Calculated properties

β-LiAsSe2
functional: PET-MAD-S 1.6 (machine-learned potential)
volume per atom: 23 Å3/atom
expt.: volume = 21.74 Å³/atom (100 K, diffraction)